CsCuZrS3 (space group Cmcm, orthorhombic) | rev-vdW-DF2 | lattice constant a 3.768 Å | lattice constant b 15.291 Å | lattice constant c 9.807 Å [experiment: a = 3.781 Å (single crystal, 293 K, single-crystal X-ray diffraction, on the paper's own axes)]
cubic RuSe2 | SCAN | formation energy -0.51 eV per atom [experiment: formation enthalpy -162.1 kJ/mol (298.15 K, static decomposition pressures)]
Ba3GeS5 (space group Pnma, orthorhombic), based on the r²SCAN-rVV10 crystal structure | LC-ωPBE | calculated band gap 8.21 eV [experiment: band gap 3.0 eV (orthorhombic, single crystal)]
anatase TiO2 (space group I41/amd, tetragonal) | vdW-DF2 | volume 12.1 Å³ per atom [experiment: volume 11.35 Å³/atom (298 K, diffraction)]
IrO2 (space group P42/mnm, tetragonal), at the r2SCAN geometry | RPA | formation energy -0.80 eV per atom [experiment: formation enthalpy -243 kJ/mol (298 K, Barin thermochemical tables)]
LuIr2 (space group Fd-3m, cubic) | PET-MAD (a learned potential that was trained on r2SCAN), at its own relaxed structure and not DFT's | volume 17.2 Å³ per atom [experiment: volume 17.18 Å³/atom (diffraction)]
BiTaO4 (space group Pnna, orthorhombic) | optB86b-vdW | volume 13.9 Å³ per atom [experiment: volume 13.72 Å³/atom (diffraction)]
1T-ZrS2 | PET-OMat (a learned potential that was trained on PBE), at its own relaxed structure and not DFT's | formation energy -1.54 eV per atom [experiment: formation enthalpy -135.3 kcal/mol (298 K)]